Simulation summary

When O2Si (stishovite, P42/mnm) is measured, the density is 4.29 g/cm³ (quenched, zero pressure). When unstrained O2Si (P42/mnm) is measured, a = 4.179, c = 2.665 Å (powder). When stishovite (O2Si) (P4_2/mnm, tetragonal) (uniaxial strain ∥ [110]: -2%) is calculated with PBEsol, the unit cell dimension a is 4.152 Å, the unit-cell parameter c is 2.695 Å, the density ρ is 4.296 g/cm3, the average nearest-neighbor distance is 1.768 Å, the shortest center-to-vertex distance in the Si coordination polyhedron is 1.761 Å and the distance from Si to its farthest first-shell neighbor is 1.808 Å.
We ran PBEsol on HSE06 bands with spin–orbit coupling on AlBP2 (P-4m2, tetragonal) and found that its μh along the stress axis at 300 K is 405.0 cm²/Vs.
We ran HSE06@PBE on AlBNP (P3m1, trigonal) (uniaxial strain ∥ [11-20]: +0.5%) and found that its calculated minimum direct band gap is 2.135 eV.
When MgCd3Te4 (P-43m) is calculated with PBEsol, the volume is 34.0 Å^3/atom.
We ran PBEsol on MoO8Sr2W (I-4, tetragonal) and found that its speed of sound (longitudinal, polycrystalline) is 4.555 km/s, its isotropic aggregate VS is 2.430 km/s and its Debye temperature (elastic) is 331.8 K.
When chalcopyrite AgAlS2 (I-42d) is calculated with PET-OMAD-S (machine-learned potential), the elastic stiffness c44 is 20.34 GPa, the isotropic Poisson ratio (VRH) is 0.380, the speed of sound (longitudinal, polycrystalline) is 4.905 km/s, the isotropic aggregate VS is 2.155 km/s and the Debye temperature (elastic) is 263.8 K.
When MgTe (Cmc2_1, orthorhombic) is calculated with PBEsol, the reciprocal of the direction-averaged inverse hole effective mass is 0.444 m_0, the Voigt–Reuss–Hill shear modulus is 11.14 GPa, the modulus of elasticity (Hill average) is 30.34 GPa, the isotropic Poisson ratio (VRH) is 0.361, the speed of sound (longitudinal, polycrystalline) is 3.686 km/s and the isotropic aggregate VS is 1.718 km/s.
Experimentally, unstrained CaSe (NaCl type, Fm-3m) has a band gap of 3.85 eV (single crystal, 2 K, indirect, X conduction band to Gamma valence band). When rock-salt CaSe (uniaxial strain ∥ [001]: +0.75%) is calculated with GW (G₀W₀@PBE), the calculated band gap is 3.60 eV.
When AgAl5 (P2/m) is calculated with MACE-MPA-0 (machine-learned potential), the heat of formation is 0.00 eV/atom.
When InN2Zr (P4/nmm, tetragonal) (superlattice period 2 + 2) is calculated with PBE, the density of states within about 0.4 eV of the Fermi energy is 0.196 states/eV per atom.
In the lab, unstrained BeTe (F-43m) shows a smallest direct gap of 4.1 eV (298 K). We ran PBEsol+D3 on zinc-blende BeTe (+1.6% biaxial (001) strain at constant perpendicular cell length) and found that its calculated minimum direct band gap is 3.547 eV.
When Hf2Pd (I4/mmm, tetragonal) (under biaxial strain of -0.5% in the (001) plane) is calculated with PBE+SOC, the density of states within about 0.2 eV of the Fermi energy is 0.613 states/eV per atom and the Fermi velocity averaged over the Fermi surface is 4.633 10⁵ m/s.